First-principles data

DFT-PBEsol gives CoPt2Cu2 in R3m, #160 (+3% uniaxial deformation along [11-20]) a mean atomic volume of 13 Å^3/atom.
PET-OMAD-S (machine-learned potential) gives CaSrSn2O6 in P4/mmm, #123 (pressure: 12 GPa) a mean atomic volume of 12 Å^3/atom.
PET-OMAD-S (machine-learned potential) gives Zr3C2 in R3m a mean atomic volume of 15 Å^3/atom.
DFT-PBE gives MgZn3O4 in R3m, #160 (under biaxial strain of -1% in the (10-10) plane) a mean atomic volume of 12 Å^3/atom.
DFT-PBE gives Sr2ScBiO6 in P4/mmm, #123 a mean atomic volume of 15 Å^3/atom.
GFN1-xTB (tight binding) gives C7Si5 in Cm a mean atomic volume of 10 Å^3/atom.
In experiments on Ba2SmCu3O7 (Pmmm), the volume is 13.57 Å³/atom (diffraction). PET-OMat-S (machine-learned potential) gives Sm-123 (Ba2SmCu3O7) a mean atomic volume of 14 Å^3/atom.
DFT-PBE predicts that In3GaS6 in R3, #146 (+1.5% uniaxial deformation along [11-20]) has a mean atomic volume of 22 Å^3/atom.